Computed values

We ran DD-r²SCANH with spin-orbit coupling on As2 Ca1 Mg2 [P-3m1] and found that its theoretical energy gap is 2.2 eV.

When Bi6 O12 W1 [R-3] is calculated with G0W0 with spin-orbit coupling, the theoretical energy gap is 3.1 eV.

When ZnAlPS [Pmn21] is calculated with r²SCAN+rVV10, the theoretical energy gap is 2.4 eV.

When Cs1 O6 U1 V1 [P2_1/c] is calculated with HSE06 hybrid DFT, the theoretical energy gap is 3.9 eV.

We ran r²SCAN+U on Ba1 Fe4 Mn2 O11 [P6_3/mmc] and found that its theoretical energy gap is 1.0 eV.

In the lab, MgGeN2 (Pna21) shows a band gap of 4.28 eV (film, optical transmittance). We ran HSE06 hybrid DFT on wurtzite-derived magnesium germanium nitride and found that its theoretical energy gap is 4.1 eV.

We ran HSE06 hybrid DFT on Mg1 Se1 Te1 Zn1 [P3m1] and found that its theoretical energy gap is 2.6 eV.

When S1 Zn1 Zr3 [Cmcm] is calculated with r2SCAN meta-GGA, the theoretical energy gap is 0.0 eV.

We ran HSE06 hybrid DFT on Ge1 Rb2 Te4 Zn1 [I-42m] and found that its theoretical energy gap is 1.3 eV.

We ran evGW0 on scheelite-type lead(II) molybdate and found that its theoretical energy gap is 4.7 eV.

We ran r2SCAN meta-GGA on Ga3 Y5 [P6_3/mcm] and found that its theoretical energy gap is 0.0 eV.

When Al2SeO6 [Pnnm] is calculated with G0W0 with spin-orbit coupling, the theoretical energy gap is 6.0 eV.

We ran r2SCAN meta-GGA on Ca1 Ga1 Zn3 [I4mm] and found that its theoretical energy gap is 0.0 eV.

We ran HSE06 hybrid DFT on Au5 Ge1 O4 [P2_1/c] and found that its theoretical energy gap is 0.9 eV.

We ran r2SCAN meta-GGA on Ga1 Ni6 Te2 [I-4m2] and found that its theoretical energy gap is 0.0 eV.

We ran r²SCANh on Ga24GeSi5O48 [P2/m] and found that its theoretical energy gap is 4.3 eV.